{"formula": "tetragonal ordered In₀.₂Ga₀.₈Sb", "sg": "I4̄", "xc": "MACE-MPA-0 (machine-learned potential)", "elastic tensor component C44 [GPa]": 33.78, "Poisson's ratio from the Hill-averaged bulk and shear moduli": 0.284, "empirically estimated Vickers hardness [GPa]": 3.610, "longitudinal sound velocity v_l (polycrystalline) [km/s]": 3.841, "S-wave velocity of the polycrystalline material [km/s]": 2.109, "Debye temperature from elastic wave velocities [K]": 222.9}
{"formula": "hexagonal BaAgSi", "sg": "P6₃/mmc", "xc": "PET-OMAD-S (machine-learned potential)", "elastic tensor component C44 [GPa]": 20.10, "Poisson's ratio from the Hill-averaged bulk and shear moduli": 0.325, "longitudinal sound velocity v_l (polycrystalline) [km/s]": 3.625, "S-wave velocity of the polycrystalline material [km/s]": 1.846, "Debye temperature from elastic wave velocities [K]": 205.4}
{"formula": "tetragonal ordered HfSi₀.₅Ge₀.₅O₄", "sg": "I4̄m2", "xc": "SOGGA", "elastic tensor component C44 [GPa]": 98.45, "Poisson's ratio from the Hill-averaged bulk and shear moduli": 0.308, "longitudinal sound velocity v_l (polycrystalline) [km/s]": 7.017, "S-wave velocity of the polycrystalline material [km/s]": 3.699, "Debye temperature from elastic wave velocities [K]": 552.8}
{"formula": "tetragonal La₂Sc₂BiSb", "sg": "I4mm", "xc": "PET-OMat-S (machine-learned potential)", "elastic tensor component C44 [GPa]": 21.02, "Poisson's ratio from the Hill-averaged bulk and shear moduli": 0.309, "longitudinal sound velocity v_l (polycrystalline) [km/s]": 3.758, "S-wave velocity of the polycrystalline material [km/s]": 1.978, "Debye temperature from elastic wave velocities [K]": 212.9}
{"formula": "hexagonal ScTiIr", "sg": "P6̄2m", "xc": "PET-MAD-S 1.6 (machine-learned potential)", "elastic tensor component C44 [GPa]": 42.50, "Poisson's ratio from the Hill-averaged bulk and shear moduli": 0.394, "longitudinal sound velocity v_l (polycrystalline) [km/s]": 4.182, "S-wave velocity of the polycrystalline material [km/s]": 1.751, "Debye temperature from elastic wave velocities [K]": 225.0}
{"formula": "rhombohedral Mg₂GeO₄", "sg": "R3̄", "experiment": "Mg2GeO4 (Pnma): longitudinal speed of sound = 7.4 km/s (polycrystal, 98.3% dense, 293 K, ultrasonic); Mg2GeO4 (olivine structure, Pnma): transverse speed of sound = 4.16 km/s (polycrystal, bulk density 4.038 g/cm3)", "xc": "SevenNet-l3i5 (machine-learned potential)", "elastic tensor component C44 [GPa]": 28.13, "maximum phonon frequency at Γ (simulation cell) [cm^-1]": 773.6, "Poisson's ratio from the Hill-averaged bulk and shear moduli": 0.360, "longitudinal sound velocity v_l (polycrystalline) [km/s]": 6.584, "S-wave velocity of the polycrystalline material [km/s]": 3.081, "Debye temperature from elastic wave velocities [K]": 430.5}
{"formula": "PdAu8", "sg": "I4/mmm", "xc": "PET-MAD-S 1.6 (machine-learned potential)", "elastic tensor component C44 [GPa]": 31.17, "Poisson's ratio from the Hill-averaged bulk and shear moduli": 0.404, "longitudinal sound velocity v_l (polycrystalline) [km/s]": 2.945, "S-wave velocity of the polycrystalline material [km/s]": 1.181, "Debye temperature from elastic wave velocities [K]": 153.4}
{"formula": "rhombohedral ordered In₀.₂Ga₀.₈P₀.₂Sb₀.₈", "sg": "R3m", "xc": "PET-OMat-S (machine-learned potential)", "elastic tensor component C44 [GPa]": 23.38, "Poisson's ratio from the Hill-averaged bulk and shear moduli": 0.265, "empirically estimated Vickers hardness [GPa]": 3.764, "longitudinal sound velocity v_l (polycrystalline) [km/s]": 3.892, "S-wave velocity of the polycrystalline material [km/s]": 2.202, "Debye temperature from elastic wave velocities [K]": 236.1}
{"formula": "MgY2Sc", "sg": "P4/mmm", "xc": "PET-MAD-S 1.6 (machine-learned potential)", "elastic tensor component C44 [GPa]": 38.90, "Poisson's ratio from the Hill-averaged bulk and shear moduli": 0.335, "longitudinal sound velocity v_l (polycrystalline) [km/s]": 4.037, "S-wave velocity of the polycrystalline material [km/s]": 2.013, "Debye temperature from elastic wave velocities [K]": 219.8}
{"formula": "tetragonal Au₅Ag₄Ge", "sg": "P4/mmm", "xc": "SevenNet-l3i5 (machine-learned potential)", "elastic tensor component C44 [GPa]": 14.35, "Poisson's ratio from the Hill-averaged bulk and shear moduli": 0.439, "longitudinal sound velocity v_l (polycrystalline) [km/s]": 3.045, "S-wave velocity of the polycrystalline material [km/s]": 1.005, "Debye temperature from elastic wave velocities [K]": 129.5}
{"formula": "trigonal Mg₂LaAs₂", "sg": "P3̄m1", "xc": "PET-MAD-S 1.6 (machine-learned potential)", "elastic tensor component C44 [GPa]": 43.16, "Poisson's ratio from the Hill-averaged bulk and shear moduli": 0.257, "longitudinal sound velocity v_l (polycrystalline) [km/s]": 4.809, "S-wave velocity of the polycrystalline material [km/s]": 2.751, "Debye temperature from elastic wave velocities [K]": 314.6}
{"formula": "tetragonal CsHBr₂", "sg": "I4/mcm", "xc": "PBEsol", "elastic tensor component C44 [GPa]": 4.84, "maximum phonon frequency at Γ (simulation cell) [cm^-1]": 1006, "Poisson's ratio from the Hill-averaged bulk and shear moduli": 0.307, "longitudinal sound velocity v_l (polycrystalline) [km/s]": 2.205, "S-wave velocity of the polycrystalline material [km/s]": 1.164, "Debye temperature from elastic wave velocities [K]": 120.1}
{"formula": "tetragonal Zr₂AuZn", "sg": "P4/mmm", "xc": "PET-MAD-S 1.6 (machine-learned potential)", "elastic tensor component C44 [GPa]": 54.62, "Poisson's ratio from the Hill-averaged bulk and shear moduli": 0.385}
{"formula": "Hf5Zr2C7", "sg": "I4/mmm", "xc": "PET-OMat-S (machine-learned potential)", "elastic tensor component C44 [GPa]": 150.6, "Poisson's ratio from the Hill-averaged bulk and shear moduli": 0.212}
{"formula": "Na4InBr5", "sg": "I4/m", "xc": "SevenNet-l3i5 (machine-learned potential)", "elastic tensor component C44 [GPa]": 6.33, "Poisson's ratio from the Hill-averaged bulk and shear moduli": 0.295, "longitudinal sound velocity v_l (polycrystalline) [km/s]": 2.889, "S-wave velocity of the polycrystalline material [km/s]": 1.556, "Debye temperature from elastic wave velocities [K]": 166.5}
{"formula": "trigonal ordered W₀.₅Mo₀.₅Ru₃", "sg": "P3̄m1", "xc": "PET-OMAD-S (machine-learned potential)", "elastic tensor component C44 [GPa]": 127.5, "Poisson's ratio from the Hill-averaged bulk and shear moduli": 0.299, "longitudinal sound velocity v_l (polycrystalline) [km/s]": 6.074, "S-wave velocity of the polycrystalline material [km/s]": 3.252, "Debye temperature from elastic wave velocities [K]": 450.7}
{"formula": "tetragonal MnFeAl₄", "sg": "P4/mmm", "xc": "SevenNet-l3i5 (machine-learned potential)", "elastic tensor component C44 [GPa]": 98.51, "Poisson's ratio from the Hill-averaged bulk and shear moduli": 0.333, "longitudinal sound velocity v_l (polycrystalline) [km/s]": 6.802, "S-wave velocity of the polycrystalline material [km/s]": 3.406, "Debye temperature from elastic wave velocities [K]": 484.0}
{"formula": "MgCd4O5", "sg": "I4/mmm", "xc": "SevenNet-0 (machine-learned potential)", "elastic tensor component C44 [GPa]": 50.72, "Poisson's ratio from the Hill-averaged bulk and shear moduli": 0.344, "longitudinal sound velocity v_l (polycrystalline) [km/s]": 5.276, "S-wave velocity of the polycrystalline material [km/s]": 2.573, "Debye temperature from elastic wave velocities [K]": 366.0}
{"formula": "rhombohedral Ag₂PbMnCl₆", "sg": "R3̄", "xc": "PET-OMat-S (machine-learned potential)", "elastic tensor component C44 [GPa]": 6.04, "Poisson's ratio from the Hill-averaged bulk and shear moduli": 0.417, "longitudinal sound velocity v_l (polycrystalline) [km/s]": 2.973, "S-wave velocity of the polycrystalline material [km/s]": 1.122, "Debye temperature from elastic wave velocities [K]": 126.7}
{"formula": "tetragonal Fe₃Al₅", "sg": "P4/mmm", "xc": "PET-OMat-S (machine-learned potential)", "elastic tensor component C44 [GPa]": 136.5, "Poisson's ratio from the Hill-averaged bulk and shear moduli": 0.217, "longitudinal sound velocity v_l (polycrystalline) [km/s]": 7.586, "S-wave velocity of the polycrystalline material [km/s]": 4.562, "Debye temperature from elastic wave velocities [K]": 646.9}
{"formula": "tetragonal Sr₂SbBr", "sg": "I4₁/amd", "xc": "SevenNet-0 (machine-learned potential)", "elastic tensor component C44 [GPa]": 9.02, "Poisson's ratio from the Hill-averaged bulk and shear moduli": 0.349, "longitudinal sound velocity v_l (polycrystalline) [km/s]": 3.783, "S-wave velocity of the polycrystalline material [km/s]": 1.822, "Debye temperature from elastic wave velocities [K]": 184.2}
{"formula": "tetragonal Co₄Ga₃Ge", "sg": "P4/mmm", "xc": "r2SCAN", "remark": "doubtful", "elastic tensor component C44 [GPa]": 75.69, "Poisson's ratio from the Hill-averaged bulk and shear moduli": 0.331, "longitudinal sound velocity v_l (polycrystalline) [km/s]": 5.460, "S-wave velocity of the polycrystalline material [km/s]": 2.743, "Debye temperature from elastic wave velocities [K]": 403.4}
{"formula": "tetragonal Ta₃Ge₂", "sg": "P4/mbm", "xc": "PET-MAD-S 1.6 (machine-learned potential)", "elastic tensor component C44 [GPa]": 98.68, "Poisson's ratio from the Hill-averaged bulk and shear moduli": 0.314, "longitudinal sound velocity v_l (polycrystalline) [km/s]": 4.445, "S-wave velocity of the polycrystalline material [km/s]": 2.313, "Debye temperature from elastic wave velocities [K]": 303.3}
{"formula": "hexagonal CaPtGa", "sg": "P6̄m2", "xc": "PET-MAD-S 1.6 (machine-learned potential)", "elastic tensor component C44 [GPa]": 27.16, "Poisson's ratio from the Hill-averaged bulk and shear moduli": 0.342, "longitudinal sound velocity v_l (polycrystalline) [km/s]": 3.646, "S-wave velocity of the polycrystalline material [km/s]": 1.786, "Debye temperature from elastic wave velocities [K]": 213.7}
{"formula": "tetragonal MgZr₄N₅", "sg": "I4/m", "xc": "MACE-MPA-0 (machine-learned potential)", "elastic tensor component C44 [GPa]": 125.2, "maximum phonon frequency at Γ (simulation cell) [cm^-1]": 454.7, "Poisson's ratio from the Hill-averaged bulk and shear moduli": 0.246, "longitudinal sound velocity v_l (polycrystalline) [km/s]": 7.805, "S-wave velocity of the polycrystalline material [km/s]": 4.532, "Debye temperature from elastic wave velocities [K]": 656.0}
{"formula": "rhombohedral Ba₃MoO₆", "sg": "R3̄", "xc": "r2SCAN", "elastic tensor component C44 [GPa]": 16.58, "Poisson's ratio from the Hill-averaged bulk and shear moduli": 0.383, "longitudinal sound velocity v_l (polycrystalline) [km/s]": 4.620, "S-wave velocity of the polycrystalline material [km/s]": 2.010, "Debye temperature from elastic wave velocities [K]": 256.0}
{"formula": "tetragonal Mg₄Au₅Al", "sg": "P4/mmm", "xc": "MACE-MPA-0 (machine-learned potential)", "elastic tensor component C44 [GPa]": 41.92, "Poisson's ratio from the Hill-averaged bulk and shear moduli": 0.359, "longitudinal sound velocity v_l (polycrystalline) [km/s]": 3.313, "S-wave velocity of the polycrystalline material [km/s]": 1.553, "Debye temperature from elastic wave velocities [K]": 199.9}
{"formula": "trigonal ordered Mg₀.₅Cd₀.₂₅Hg₀.₂₅Se", "sg": "P3m1", "xc": "MACE-MPA-0 (machine-learned potential)", "elastic tensor component C44 [GPa]": 13.46, "Poisson's ratio from the Hill-averaged bulk and shear moduli": 0.342, "longitudinal sound velocity v_l (polycrystalline) [km/s]": 3.540, "S-wave velocity of the polycrystalline material [km/s]": 1.736, "Debye temperature from elastic wave velocities [K]": 189.2}
{"formula": "tetragonal HfPtPdCu", "sg": "I4̄m2", "xc": "PET-MAD-S 1.6 (machine-learned potential)", "elastic tensor component C44 [GPa]": 77.37, "Poisson's ratio from the Hill-averaged bulk and shear moduli": 0.331, "longitudinal sound velocity v_l (polycrystalline) [km/s]": 4.236, "S-wave velocity of the polycrystalline material [km/s]": 2.129, "Debye temperature from elastic wave velocities [K]": 286.6}
{"formula": "trigonal LaZrPd₂Sb₂", "sg": "P3̄m1", "xc": "PET-OMat-S (machine-learned potential)", "elastic tensor component C44 [GPa]": 39.69, "Poisson's ratio from the Hill-averaged bulk and shear moduli": 0.324, "longitudinal sound velocity v_l (polycrystalline) [km/s]": 4.094, "S-wave velocity of the polycrystalline material [km/s]": 2.089, "Debye temperature from elastic wave velocities [K]": 246.4}
{"formula": "tetragonal ordered Mg₀.₅Zn₀.₅SiP₂", "sg": "I4̄", "xc": "PET-OMat-S (machine-learned potential)", "elastic tensor component C44 [GPa]": 58.05, "Poisson's ratio from the Hill-averaged bulk and shear moduli": 0.263, "longitudinal sound velocity v_l (polycrystalline) [km/s]": 6.972, "S-wave velocity of the polycrystalline material [km/s]": 3.954, "Debye temperature from elastic wave velocities [K]": 480.0}
{"formula": "rhombohedral Hf₆NO", "sg": "R3̄", "xc": "SevenNet-l3i5 (machine-learned potential)", "elastic tensor component C44 [GPa]": 45.00, "Poisson's ratio from the Hill-averaged bulk and shear moduli": 0.353, "longitudinal sound velocity v_l (polycrystalline) [km/s]": 3.987, "S-wave velocity of the polycrystalline material [km/s]": 1.899, "Debye temperature from elastic wave velocities [K]": 245.6}